We ran optB86b-vdW on the (010) orthorhombic Fe<sub>3</sub>Ni surface (Cmmm) (5.8 Å film) and found that its vacuum work function is 5.01 eV. We ran DFT-PBE on cubic Sc<sub>8</sub>Al<sub>7</sub>Au (Fd-3m) (far pair) and found that its electronic density of states near the Fermi level (within about 0.4 eV) is 0.658 states/eV per atom. When monoclinic In<sub>3</sub>Al<sub>3</sub>SbP<sub>5</sub> (Cm) is calculated with PET-OMat-S+D3(BJ) (machine-learned potential), the incompressibility is 69 GPa. When GaN (P63mc) is measured, the electron affinity is 4.11 eV (n-type). When the (110) zinc blende gallium nitride surface (F-43m) (9.7 Å film) is calculated with DFT-PBEsol, the E<sub>vac</sub> − E<sub>CBM</sub> is 4.22 eV. When rhombohedral CuAlHfTiO<sub>6</sub> (R3) is calculated with DFT-PBE, the E<sub>f</sub> is -2.59 eV/atom. We ran vdW-DF2 on F-site O in rhombohedral chromium(III) fluoride (CrF<sub>3</sub>) (R-3c) (1 in 24) and found that its net μ<sub>spin</sub> per cell is 23 μB and its maximum local spin moment is 2.739 μB. Experimentally, bulk SnO (P4/nmm) has a smallest direct gap of 2.27 eV. We ran PBE+D3(BJ) on a nanosheet of α-tin monoxide (4 layers) and found that its calculated E<sub>g</sub>^dir is 1.798 eV. Experimentally, SnS (Pnma) has a formation enthalpy of -100 kJ/mol. When orthorhombic tin monosulfide (SnS) (Pnma) is calculated with SevenNet-0 (machine-learned potential), the E<sub>f</sub> is -0.45 eV/atom. When Si-site Ga in monoclinic Y<sub>2</sub>AlSi<sub>2</sub> (C2/m) (1 in 14) is calculated with DFT-r2SCAN, the electronic density of states near the Fermi level (within about 0.4 eV) is 0.422 states/eV per atom. When KSbSe2 (P2/c) is calculated with PET-OMat-S+D3(BJ) (machine-learned potential), the E<sub>f</sub> is -0.70 eV/atom. Experiment gives HfTiO4 (Pbcn) a density of 7.21 g/cm³. When orthorhombic hafnium titanate (HfTiO<sub>4</sub>) (Pmmm) is calculated with DFT-PBE, the lattice parameter a is 3.113 Å, the cell parameter along the b axis is 6.709 Å, the c is 6.747 Å, the mass density is 6.843 g/cm3, the nearest-neighbor distance averaged over all atoms is 2.015 Å and the mean Hf–neighbor distance (6 nearest neighbors) is 2.065 Å. When Rb2KAuO (P4/mmm) is calculated with DFT-PBE, the V/N is 34.3 Å^3/atom. When the (010) monoclinic NiAgAl<sub>2</sub> surface (C2/m) (7.1 Å film) is calculated with DFT-PBE, the surface energy γ is 1.26 J/m^2. When the (010) orthorhombic ScInN<sub>2</sub> surface (Pmmn) (9.0 Å film) is calculated with DFT-PBE, the ionisation energy is 4.03 eV. When the (010) surface of GaAlP2 (Pmc21) (6.7 Å film) is calculated with PBE+D3 (remark: doubtful: it includes the strain energy of another functional's geometry), the surface energy γ is 0.82 J/m^2. We ran PET-OMat-S (machine-learned potential) on the (100) orthorhombic PdNiGeSi surface (Pmn2<sub>1</sub>) (10.1 Å film) and found that its surface energy γ is 1.20 J/m^2. Experiment gives ZrN (Fm-3m) a work function of 3.9 eV. We ran DFT-PBE on the (001) cubic zirconium nitride surface (9.2 Å film) and found that its vacuum work function is 2.13 eV. We ran r2SCAN+SOC on the (100) tetragonal LaBC surface (I4mm) (8.0 Å film) (remark: doubtful: it includes the strain energy of another functional's geometry) and found that its surface energy γ is 0.84 J/m^2. We ran PBEsol+D3(BJ) on the (11-20) trigonal GaAlNAs surface (P3m1) (10.6 Å film) and found that its E<sub>vac</sub> − E<sub>CBM</sub> is 4.18 eV. We ran PET-OMAD-S (machine-learned potential) on tetragonal Hf<sub>5</sub>CN<sub>4</sub> (I4/m) and found that its E<sub>f</sub> is -1.80 eV/atom. We ran DFT-PBE on the (11-20) hexagonal TaNbN<sub>2</sub> surface (P-6m2) (4.4 Å film) and found that its surface energy γ is 2.99 J/m^2. When monoclinic HfNbMo<sub>2</sub>Co<sub>4</sub>Si<sub>4</sub> (Pm) is calculated with SevenNet-l3i5 (machine-learned potential), the transverse wave speed c<sub>T</sub> in a polycrystalline solid is 2.997 km/s and the Debye temperature from elastic constants is 423.4 K. We ran RPBE on C15 ZrW<sub>2</sub> and found that its electronic density of states near the Fermi level (within about 0.4 eV) is 0.489 states/eV per atom. When a slab cut parallel to the (110) plane of BeSnP<sub>2</sub> (about 10 Å thick (on the ordered crystal's own axes), with As for the outermost P) is calculated with DFT-PBEsol, the calculated electronic band gap is 0.23 eV. When a nanosheet of monoclinic HfZrSe<sub>2</sub>Te<sub>2</sub> (Pm) (1 layer) is calculated with DFT (LDA) (remark: doubtful: differences from other cells or methods may come from unequal k-meshes, smearings or other settings), the electronic density of states near the Fermi level (within about 0.2 eV) is 0.198 states/eV per atom. We ran DFT-r2SCAN on a nanosheet of monoclinic ZrTiSe<sub>4</sub> (P2/m) (3 layers) (remark: doubtful) and found that its vacuum work function is 5.44 eV. We ran DFT-HSE06 on Sb2Se2Te (R-3m) and found that its calculated E<sub>g</sub>^dir is 0.397 eV. We ran rev-vdW-DF2 on the (100) monoclinic Hf<sub>5</sub>ZrN<sub>6</sub> surface (C2/m) (20.3 Å film) and found that its electronic density of states near the Fermi level (within about 0.2 eV) is 0.311 states/eV per atom. When Si-site Ag in cubic hafnium silicate (HfSiO<sub>4</sub>) (F-43m) (1 in 4) is calculated with SevenNet-0 (machine-learned potential), the substitutional energy is 11.67 eV. When a nanosheet of rhombohedral antimony sulfide (Sb<sub>2</sub>S<sub>3</sub>) (R-3m) (2 layers) is calculated with MS2, the E<sub>vac</sub> − E<sub>CBM</sub> is 5.10 eV. When a neutral Se vacancy (site 2 of 2) in Mo2S2SeTe (P3m1) (36-atom cell) is calculated with vdW-DF2, the net μ<sub>spin</sub> per cell is 0.032 μB and the maximum local spin moment is 0.009 μB. When triclinic YInAl<sub>10</sub>N<sub>12</sub> (P-1) is calculated with PET-OMat-S (machine-learned potential), the Hill-averaged shear modulus G<sub>H</sub> is 152.4 GPa, the E<sub>VRH</sub> is 371.9 GPa, the highest zone-center phonon frequency of the computed cell is 770.0 cm⁻¹, the mixing energy relative to YAl<sub>5</sub>N<sub>6</sub> and InAl<sub>5</sub>N<sub>6</sub> in the C2/m structure is -6.102 meV atom⁻¹, the Poisson's ratio ν<sub>H</sub> in the Hill approximation is 0.220 and the longitudinal acoustic velocity (polycrystalline average) is 9.493 km/s.